WSe2, isolated sheet by LDA => electron affinity 3.67 eV
SrC2-II by LDA => hole mass (harmonic mean over directions) 2.711 m_e
SnSiO3 [Cm, monoclinic] by PBEsol => mean distance from the Sn site to its first shell of neighbours 2.397 Å
Y2Cs2S3O [Pm, monoclinic] by MS2 => calculated band gap 2.33 eV
Ga4AlNAs4 [R3m] by SevenNet-0 (machine-learned potential) => formation energy -0.23 eV per atom
Al2GaInSc8N12 [P-1, triclinic], -3% (001) biaxial strain by HSE06 => calculated smallest direct gap 1.759 eV
Al3ScC3 [P63/mmc, hexagonal], [0001] axis strained uniaxially by -1% by CHGNet 0.3.0 (machine-learned potential) => lowest optical phonon at the zone centre (negative if imaginary) 48.68 cm⁻¹
GaScYN3 [P3m1, trigonal], using the YScInN3 cell parameters by HSE06 => calculated band gap 1.95 eV
wurtzite BP, [11-20] axis strained uniaxially by +3% by RPBE (remark: without LO-TO splitting) => highest zone-center phonon 795 cm⁻¹; vs observed: unstrained BP (zinc blende, F-43m): highest zone-centre phonon = 794 cm⁻¹ (300 K, Raman scattering)
CdI2-type SnSe2, [11-20] axis strained uniaxially by +0.75% by PBE+D3(BJ) => lowest optical phonon at the zone centre (negative if imaginary) 123.3 cm⁻¹
Al2SeS [P-6m2], +1.6% biaxial strain in the (0001) plane, other dimensions held by PBEsol => calculated band gap 1.11 eV
Ti2LaCaO6 [Fm-3m, cubic] by PBE+U+SOC => density of states within about 0.2 eV of the Fermi level 0.302 states/eV per atom
TaSiAs [P4/nmm] by PBE => lattice constant a 3.513 Å, lattice constant c 7.928 Å, density 9.636 g/cm³, mean distance to the nearest neighbour 2.620 Å; vs observed: a = 3.499, c = 7.857 Å (diffraction)
Bi2Mg2Ba [P-3m1, trigonal] by PET-OMat-S (machine-learned potential) => formation energy -0.58 eV per atom
Li3N [P6/mmm], +0.5% biaxial strain in the (0001) plane by r2SCAN => calculated band gap 1.52 eV; vs observed: unstrained Li3N (P6/mmm): band gap = 2.2 eV (300 K)
hexagonal CrSi2 by PBEsol => calculated smallest direct gap 0.530 eV; vs observed: smallest direct gap = 0.67 eV (optical absorption)
HgZnSSe [P3m1] by PBEsol => formation energy -0.40 eV per atom
Ni12La2As7 [P-6, hexagonal] by PBE => lattice constant a 9.418 Å, lattice constant c 3.934 Å
Sn3HfO8 [P-42m, tetragonal] by SCAN => calculated smallest direct gap 2.435 eV
Ga5SbSe2Te7 [P3m1] by HSEsol => calculated band gap 0.00 eV
FeAl3La4O12 [Im-3m, cubic], +1.2% (001) biaxial strain by r2SCAN (remark: doubtful) => volume 11.2 Å³ per atom
ordered Ga0.25Al0.75As [Amm2, orthorhombic], biaxially strained by +2.4% in the (100) plane, cell otherwise fixed by PET-MAD-S 1.6 (machine-learned potential) => lowest optical phonon at the zone centre (negative if imaginary) 70.90 cm⁻¹
SnC [P63mc], +3% biaxial strain in the (0001) plane by AM05 => calculated band gap 0.51 eV
PtRuNb2 [P4/mmm, tetragonal] by rev-vdW-DF2 => mean Fermi velocity 4.453 10⁵ m/s